- HfS₃ (P2₁/m), point defect Cd_S (site 3 of 3), on 1 of 24 sublattice sites: DFT (LDA) maximum site-projected spin moment 0.000 Bohr magnetons
- Br₄Li₂Mg (Cmmm), point defect Bi_Mg, on 1 of 8 sublattice sites: MGGAC (remark: doubtful: differences from other cells or methods may come from unequal k-meshes, smearings or other settings) maximum site-projected spin moment 0.469 Bohr magnetons
- Ca2CuFeO3S, (100) film, about 8 Å thick, with Mn for the outermost Fe: DFT (r2SCAN) maximum site-projected spin moment 3.805 Bohr magnetons
- AlGa₂Mg₂S₆Se₂V (Cm): AM05 maximum site-projected spin moment 1.701 Bohr magnetons
- CuGeO₃ (P2₁/c): hybrid DFT (HSE06) maximum site-projected spin moment 0.767 Bohr magnetons
- NaTl2CrCl6 (P-3m1), (10-10) surface, 11.9 Å film: TASK maximum site-projected spin moment 3.191 Bohr magnetons
- H₂MnPCO₆ (C2/m): r²SCAN+rVV10 maximum site-projected spin moment 4.434 Bohr magnetons
- Cl₅CrFLa (I4mm): optPBE-vdW maximum site-projected spin moment 2.800 Bohr magnetons
- As₂BaNiTi, (100)-oriented slab, ~12 Å thick, outermost Ti replaced by Ta: HISS (remark: doubtful: the run may have ended in a false, metastable or unconverged electronic or spin state) maximum site-projected spin moment 0.619 Bohr magnetons
- Li₃Ni₂O₆Sb (C2/m), (010) slab, thickness t = 13.4 Å: r²SCAN+rVV10 maximum site-projected spin moment 1.664 Bohr magnetons
- Al₂Ca₂O₅ (Ima2), point defect Sb_Ca, on 1 of 8 sublattice sites: DFT (PBEsol) (remark: doubtful: the result may have an error that comes from the set-up or the analysis) maximum site-projected spin moment 0.155 Bohr magnetons
- MnS₄Sc₂ (C2/m): OFR2 maximum site-projected spin moment 4.289 Bohr magnetons; vs measured: MnS4Sc2 (cubic spinel, Fd-3m): ordered moment 5.27 μB (single crystal, for Mn, 1.38 K, single-crystal neutron diffraction refinement)